crystal  symmetry  theory  electronic contribution to the dielectric constant from r2SCAN  observed
La4CaSi3O13  P63, no. 173  r2SCAN  3.54  -
perovskite GaYO3  -  r2SCAN  4.19  -
zincite (zinc monoxide)  -  r2SCAN  4.37  electronic permittivity = 3.7
CsCu3S2  C2/m  r2SCAN  7.13  -
zinc-blende CdTe  F-43m  r2SCAN  7.47  electronic permittivity = 7.1
ordered Mg0.2Cd0.8Se  I-4, no. 82  r2SCAN  5.87  -
GaSc3O6  Ia-3, no. 206  r2SCAN  4.23  -
AlZnON  Pmn21, no. 31  r2SCAN  4.09  -
ordered Mg0.25Hg0.25Cd0.5S  I-42m, no. 121  r2SCAN  5.48  -
RbLi2PSe4  I-42m  r2SCAN  4.49  -
Ba2PtTe  Fm-3m  r2SCAN  11.07  -
NaZnP  P4/nmm  r2SCAN  7.86  -
MgSnP2  I-42d  r2SCAN  8.12  -
SnIn2Te  I-42d, no. 122  r2SCAN  16.49  -
BaCdPF  P4/nmm  r2SCAN  6.48  -
wurtz-stannite CdAg2SiS4  -  r2SCAN  5.81  -
GaK3S3  P21/c, no. 14  r2SCAN  3.40  -
Cs2Te2  Pbam, no. 55  r2SCAN  4.76  -
stibnite-type BiSbSe3  -  r2SCAN  14.95  -
ZnCd2Se3  Cc, no. 9  r2SCAN  6.55  -
WTaTlO6  Ima2, no. 46  r2SCAN  4.89  -
CdAg2SiTe4  I-4, no. 82  r2SCAN  9.04  -
olivine-type SnMg2Se4  -  r2SCAN  6.15  -
H-type lanthanum pyrosilicate  P-1, no. 2  r2SCAN  3.46  -
monoclinic double perovskite NbScSr2O6  -  r2SCAN  4.51  -
triclinic magnesium pyrovanadate  -  r2SCAN  3.98  -
GaCd2AgSe4  I-42m, no. 121  r2SCAN  7.06  -
VCu2KS4  Ama2, no. 40  r2SCAN  5.59  -
RbZr2Sb3O12  R-3c  r2SCAN  3.15  -
In3Al8BiP12  P1  r2SCAN  9.13  -
AlHF2  C2/c, no. 15  r2SCAN  2.25  -
SiAs4Te8  F-43m, no. 216  r2SCAN  18.62  -